Computed values

- Li2O [Fm-3m], -0.5% uniaxial strain along [001]: PBEsol+D3(BJ) cell volume per atom 7.7 Å3/atom [experimental value: unstrained Li2O (Fm-3m): volume = 8.23 Å³/atom (diffraction)]
- rhombohedral CsFeF6 [R-3m]: HSE (remark: doubtful: two programs disagree under PBEsol) maximum atom-resolved spin moment 2.623 Bohr magnetons
- monoclinic Ti3VCr2N6 [C2/m]: r²SCAN cell volume per atom 9.2 Å3/atom
- Ir2Si3Ge [Pm]: r²SCAN DOS within ~0.4 eV of EF 0.330 states/eV per atom, highest Gamma-point phonon wavenumber of the calculated cell 453.4 1/cm, energy of mixing ΔE_mix (reference states: IrGe2 and IrSi2, both in space group Pnnm) -3.242 meV per atom
- rock-salt baria [Fm-3m]: WC cell volume per atom 20.7 Å3/atom
- monoclinic Rb2BaCd2O4 [C2/m], constrained to the Cs2BaCd2O4 lattice: HSE softest optical mode frequency at q = 0 (negative if unstable) 44.66 1/cm
- VTaRh6 [P4/mmm]: r2SCAN+SOC cell volume per atom 14.0 Å3/atom
- tetragonal KTlS2 [I4/mcm]: GGA-PBEsol highest Gamma-point phonon wavenumber of the calculated cell 298.1 1/cm
- monoclinic SrPb5Te6 [C2/m]: HISS+SOC theoretical Eg (direct) 0.733 eV
- hexagonal cadmium(II) selenide, -1.5% [11-20] uniaxial strain: HSE theoretical Eg (direct) 1.522 eV [experimental value: unstrained CdSe (P63mc): band gap = 1.74 eV (300 K)]
- rhombohedral Be2Zn5S5Te2 [R3m]: r²SCAN cell volume per atom 20.6 Å3/atom
- orthorhombic ordered SrS0.25Se0.75 [Pmmm]: HSE06+BSE refractive index at 589 nm including excitonic effects 2.501